vdW-DF2 predicts that a nanosheet of SSeTi (P3m1, No. 156) (1-layer) (remark: doubtful) has a vacuum work function of 5.61 eV.
revPBE+D3(BJ) gives the (110) surface of LiAg2Cd (Fm-3m) (7.0 Å film) a vacuum work function of 3.80 eV.
GGA-PBE predicts that the (10-10) surface of RhPt (R-3m) (5.5 Å film) has a vacuum work function of 5.14 eV.
GGA-PBEsol predicts that the (100) surface of PtPdSi (C2/m) (6.5 Å film) has a vacuum work function of 4.72 eV.
rev-vdW-DF2 predicts that a sheet of PbGa2GeTe2 (C2/m) (2 layers) has a vacuum work function of 4.63 eV.
GGA-PBE gives the (110) RuSiV surface (F4̄3m, No. 216) (film 4.0 angstroms in thickness) a vacuum work function of 4.05 eV.
rev-vdW-DF2 gives a nanosheet of Hf₂SSeTe₂ (Pm, No. 6) (1-layer) a vacuum work function of 4.81 eV.
rev-vdW-DF2 predicts that a sheet of 3R-NbSe2 (R3m) (3 layers) has a vacuum work function of 5.76 eV. In experiments on NbSe2 (P63/mmc), the work function is 5.9 eV.
GGA-PBEsol gives the (110) surface of L10 NiPd (P4/mmm) (7.5 Å film) a vacuum work function of 5.09 eV.
r2SCAN+rVV10 gives the (010) surface of NbWGe2Si2 (Cm) (6.6 Å film) a vacuum work function of 4.63 eV.
GGA-PBEsol predicts that a nanosheet of MoNbS₆W (P1, No. 1) (2-layer) has a vacuum work function of 6.09 eV.
LDA predicts that the (010) elemental gallium-I surface (film 7.6 angstroms in thickness) has a vacuum work function of 4.41 eV. In experiments on Ga (Cmce), the work function is 4.2 eV.
r²SCAN predicts that a film, in (101̄0) orientation, of N₃Sc₂V (~8 Å thick ({211} of the parent cubic lattice), outermost Sc replaced by In) has a vacuum work function of 4.80 eV.
rev-vdW-DF2 gives a nanosheet of MgSnTe₄Ti (R3m, No. 160) (2-layer) (remark: doubtful) a vacuum work function of 5.09 eV.
LDA gives the (100) GeNi₂Si surface (Pmn2₁, No. 31) (film 8.4 angstroms in thickness) a vacuum work function of 4.74 eV.
GGA-PBE gives substitutional Hg on the Sb site in a sheet of diantimony triselenide (1 of 14 replaced) (remark: doubtful) a vacuum work function of 5.46 eV.
r²SCAN predicts that the (100) Ni₂Sc₂Sn surface (P4/mbm, No. 127) (film 3.5 angstroms in thickness) has a vacuum work function of 3.21 eV.
GGA-PBEsol gives a neutral Sb antisite on the Ge site in a sheet of Ge₂Sb₂Se₅ (36-atom supercell) a vacuum work function of 4.32 eV.
PW91 predicts that the (001) beta-molybdenum monoboride surface (film 9.2 angstroms in thickness) has a vacuum work function of 4.16 eV.
HSE gives a nanosheet of rhombohedral graphite (carbon) (4-layer) (remark: doubtful) a vacuum work function of 4.34 eV. Measurements on C (P63/mmc) find a work function of 4.8 eV (film, 7 layers, Kelvin probe force microscopy in ultra-high vacuum).
GGA-PBE gives the (100) surface of Co2NiSi6 (Immm) (3.8 Å film) a vacuum work function of 4.71 eV.
GGA-PBE gives a film, in (111) orientation, of metallic silver (thickness ~9 Å, Pd replacing the outermost Ag atoms) a vacuum work function of 5.03 eV.
GGA-PBEsol predicts that the (110) lanthanum diantimonide surface (Cmce, No. 64) (film 4.5 angstroms in thickness) has a vacuum work function of 4.30 eV.
LDA gives the (001) fcc aluminium surface (film 10.0 angstroms in thickness) a vacuum work function of 4.45 eV. Measurements on the (001) surface of Al (Fm-3m) find a work function of 4.41 eV (fcc, (001) face).